PBEsol predicts that rhombohedral InGaAl2O6 (R3) (at 7.5 GPa) has a volumetric change of -3.313 %.

rev-vdW-DF2 predicts that GaBP2 (P-6m2) has a hole eff. mass (directional harmonic avg.) of 0.647 m_0, a VRH shear modulus G of 23.29 GPa, a modulus of elasticity (Hill average) of 60.50 GPa, a C11 of 234.5 GPa and a C12 of 119.4 GPa.

vdW-DF predicts that tetragonal SrHfO3 has an atomic volume of 14 Å3/atom.

Experiment gives SnTe (Fm-3m) a longitudinal speed of sound of 3250 m/s (ultrasonic pulse echo), a transverse speed of sound of 1838 m/s and a Debye temperature of 175 K (cubic NaCl, calorimetric, three-dimensional Debye fit, 50 K to room temperature). PBE predicts that rock-salt SnTe (Fm-3m) has a v_L (polycrystal) of 3.525 km/s, a v_t (polycrystal) of 2.105 km/s and a Debye temperature from elastic constants of 216.4 K.

PBE+D3(BJ) gives TiMoSe2Te2 (Pm) (at 0.5 GPa) a maximum first-shell bond length around tellurium of 2.771 angstrom and a volumetric change of -1.159 %.

PBEsol gives monoclinic GeSi3O8 (C2) (-0.8% biaxial strain in the (001) plane) a strain energy of 0.612 meV per atom and an average in-plane stress (σ_xx + σ_yy)/2 (tensile > 0) of -0.407 GPa.

PBE+U predicts that Gd6Ti2B5 (R-3m) has a highest spin moment of any atom of 7.000 μB.

PBEsol predicts that tetragonal HfTiC2 (P4/mmm) has a density of states N(E) averaged over approximately E_F ± 0.2 eV of 0.151 states/eV per atom, an average v_F of 5.316 10⁵ m/s, a directionally averaged bare plasma frequency of 3.512 eV, a free-carrier plasma energy in the ab plane of 3.486 eV, a Drude ħω_p (c-axis component) of 3.564 eV and a direction-averaged ρλ of 25.21 10⁻¹⁶ Ω m².

r²SCAN predicts that monoclinic NbMoPt2 (Pm) (+2% biaxial strain in the (001) plane) has a density of states N(E) averaged over approximately E_F ± 0.2 eV of 0.833 states/eV per atom, a strain energy of 14.41 meV per atom and an average in-plane stress (σ_xx + σ_yy)/2 (tensile > 0) of 7.377 GPa.

As measured, InAs0.50Sb0.50 (alloy, zinc blende, F-43m) has a band gap of 0.11 eV (film, 5 K, magneto-infrared transmission). r²SCAN predicts that In2AsSb (P3m1) has a calculated bandgap energy of 0.0 eV.

PBE gives orthorhombic GeSi7 (Cmm2) an atomic volume of 22 Å3/atom.

PBE+D3(BJ) predicts that triclinic CsSrBr3 (P1) (at 1 GPa) has a m_e* of 0.36 m_0.